Computed values

1. Ti₂Au₃ (I4/mmm, tetragonal): N12 DOS within ~0.4 eV of EF 1.157 states/eV per atom, maximum spin magnetic moment on a single atom 0.000 μB
2. Cu₂SnP₂(101̄1) (P3̄m1, trigonal), 5.9 Å slab: HSE06 calculated Eg 0.00 eV
3. MgRh₂In(110) (Fm3̄m, cubic), 4.4 Å slab: r²SCAN (remark: doubtful) DOS within ~0.2 eV of EF 0.998 states/eV per atom
4. VNiP (P6̄2m, hexagonal), As on the P site (As_P) (3-fold site), site fraction 1/9: LDA DOS within ~0.4 eV of EF 0.956 states/eV per atom
5. Ca₂MgO₃(001) (Immm, orthorhombic), 14.6 Å slab: r2SCAN+D4 E_vac − E_CBM 0.97 eV
6. Mo₂C(112̄0) (R3̄m, rhombohedral), 10.4 Å slab: HISS calculated Eg 0.00 eV; vs measured: bulk Mo2C (phase not stated): band gap 0 eV (a metal, no gap)
7. Gd₂ZrO₅(001) (Cmcm, orthorhombic), 10.9 Å slab: PBEsol E_vac − E_CBM 1.29 eV
8. Ta₅RhPt₄(101) (P4/mmm, tetragonal), 5.5 Å slab: r²SCAN surface energy per unit area 2.61 J m-2
9. BeCd2HgTe4 (I-42m): rMS-RPBEl calculated Eg 0.86 eV
10. IrB, (100)-oriented slab, ca. 8 Å thick: PBEsol work function φ 5.23 eV
11. TiVRuSn(110) (F4̄3m, cubic), 11.1 Å slab: r2SCAN+D3(BJ) DOS within ~0.2 eV of EF 0.355 states/eV per atom, spin polarization near EF 81.69 %, maximum spin magnetic moment on a single atom 2.611 μB
12. GeSi3 (Pmmn), (100) surface, 9.7 Å film, hydrogen-capped: PBEsol E_vac − E_CBM 3.63 eV
13. Hf₂NbAg(110) (P4/mmm, tetragonal), 4.8 Å slab: PBEsol surface energy per unit area 1.89 J m-2
14. Ga₃N₂P(100) (Imm2, orthorhombic), 6.8 Å slab: BEEF-vdW (remark: doubtful: it includes the strain energy of another functional's geometry) surface energy per unit area 0.98 J m-2
15. K₂Ag₂TiSe₄ (C222, orthorhombic), neutral Ti antisite on the Ag site (Ti_Ag) (site 2 of 2), cell size N_atoms = 36: r²SCAN mean outward NN displacement Δr around the defect -0.164 Å, maximum host-atom displacement 0.237 Å
16. rhombohedral BiAlO₃: MS-B86bl (remark: doubtful: it includes the strain energy of another functional's geometry) formation energy from the elements -1.93 eV per atom
17. 3R-CuInO₂: MACE-MPA-0 (machine-learned potential) volume 14.4 A^3/atom; vs measured: volume 13.60 Å³/atom (diffraction)
18. Li₂ZnSi (F4̄3m, cubic), Na on the Li site (Na_Li) (next to 4 Li and 4 Si), site fraction 1/16: r2SCAN+D3(BJ) calculated largest energy gap near the Fermi level 0.396 eV, calculated energy gap between occupied and unoccupied states 0.396 eV
19. NiCu₂Al₂ (R3m, rhombohedral), neutral Al-site vacancy (V_Al) (next to 6 Al and 6 Cu), 35-atom host supercell, chemical potentials taken from the elemental phases: r²SCAN energy of formation 0.75 eV
20. YAuIn (P-62m): r²SCAN lattice parameter a 7.675 Å, c 4.025 Å, calculated density 9.722 g/cm^3, mean nearest-neighbor separation 2.925 Å, shortest nearest-neighbor distance 2.827 Å; vs measured: a = 7.69 Å (Fe2P type, X-ray powder diffraction)
21. α-TeO₂(100) (P4₁2₁2, tetragonal), 12.1 Å slab: r2SCAN+D4 ionisation energy 5.97 eV
22. Mg₄CuO₅ (I4/m, tetragonal): PBEsol calculated Eg 0.00 eV
23. MgSc₃Pd₂(110) (P4/mmm, tetragonal), 11.9 Å slab: r²SCAN mean nearest-neighbor separation 2.799 Å, extent of the slab's atomic coordinates along the surface normal 9.684 Å, shortest nearest-neighbor distance 2.619 Å
24. Y₄Al₂O(100) (I4/mmm, tetragonal), 11.4 Å slab: r²SCAN surface energy per unit area 1.19 J m-2